First-principles data

1. ScSb in P63/mmc, started as wurtzite: r²SCAN B0 54 GPa [lab value: ScSb (Fm-3m): bulk modulus 58 GPa (powder, synchrotron X-ray diffraction under pressure)]
2. ordered Si0.5Ge0.5 in #58: r²SCAN B0 85 GPa